titanite-type MnSi₂O₅, Si-site Ga (4-fold site), 1/8 substitution by PBEsol → theoretical largest energy gap near the Fermi level 1.218 eV, theoretical energy gap between occupied and unoccupied states 0.000 eV
KNa₂AuO₂ [No. 58] by HSE06@PBE → theoretical largest energy gap near the Fermi level 3.547 eV, theoretical energy gap between occupied and unoccupied states 3.547 eV
rhombohedral perovskite cesium germanium tribromide, neutral native Br interstitial, supercell of 35 atoms by LDA → theoretical largest energy gap near the Fermi level 1.033 eV, theoretical energy gap between occupied and unoccupied states 0.000 eV
ordered KI₀.₂₅Cl₀.₇₅ [No. 221] by r2SCAN → theoretical largest energy gap near the Fermi level 5.215 eV, theoretical energy gap between occupied and unoccupied states 5.215 eV
ZrSSe [P3m1], Cl substituting for Se, 1 in 9 by r²SCAN+D3(BJ)-ATM → theoretical largest energy gap near the Fermi level 1.074 eV, theoretical energy gap between occupied and unoccupied states 0.000 eV [lab value: undoped ZrSSe (alloy, P-3m1): band gap 1.32 eV (optical absorption)]
Ba3Sr2Ta2Nb2O15 [P3m1], neutral O vacancy (site 2 of 5), 24-atom cell by B3LYP → theoretical largest energy gap near the Fermi level 2.950 eV, theoretical energy gap between occupied and unoccupied states 1.179 eV
SnSi₂O₆ [No. 5], Sn-site In, 1/4 substitution by r2SCAN → theoretical largest energy gap near the Fermi level 3.821 eV, theoretical energy gap between occupied and unoccupied states 0.000 eV
α-aluminium fluoride, Al-site Ga, 1/8 substitution by HSE06@PBE → theoretical largest energy gap near the Fermi level 9.460 eV, theoretical energy gap between occupied and unoccupied states 9.460 eV [lab value: undoped AlF3 (R-3c): band gap 11.0 eV (approximate value)]
Ga₂OSTe [No. 44] by HSE06@PBE → theoretical largest energy gap near the Fermi level 2.405 eV, theoretical energy gap between occupied and unoccupied states 2.405 eV
potassium pentafluoroaluminate [No. 123], Al-site Si, 1/4 substitution by PBE+D3(BJ) → theoretical largest energy gap near the Fermi level 6.213 eV, theoretical energy gap between occupied and unoccupied states 0.000 eV
Mg3Cd3SeTe5 [P3m1], neutral Te vacancy (site 1 of 5), 36-atom cell by PBE+D3 → theoretical largest energy gap near the Fermi level 1.046 eV, theoretical energy gap between occupied and unoccupied states 1.046 eV
lithium aluminum disulfide [No. 160] by PBEsol → theoretical largest energy gap near the Fermi level 1.574 eV, theoretical energy gap between occupied and unoccupied states 1.574 eV
perovskite potassium magnesium trifluoride [No. 221], neutral K vacancy defect, supercell of 40 atoms by PBE → theoretical largest energy gap near the Fermi level 7.414 eV, theoretical energy gap between occupied and unoccupied states 0.000 eV
ordered Hf₀.₅Ti₀.₅S₂ [No. 156] by PBE0 → theoretical largest energy gap near the Fermi level 1.806 eV, theoretical energy gap between occupied and unoccupied states 1.806 eV
KNO3 [R3m], Sr substituting for K, 1 in 7 by r2SCAN → theoretical largest energy gap near the Fermi level 3.302 eV, theoretical energy gap between occupied and unoccupied states 0.000 eV
In3PAs2 [P3m1] by PBE0 → theoretical largest energy gap near the Fermi level 1.097 eV, theoretical energy gap between occupied and unoccupied states 1.097 eV [lab value: In3PAs2 (alloy, F-43m): band gap 0.7 eV (0 K, transmission edge and photoluminescence)]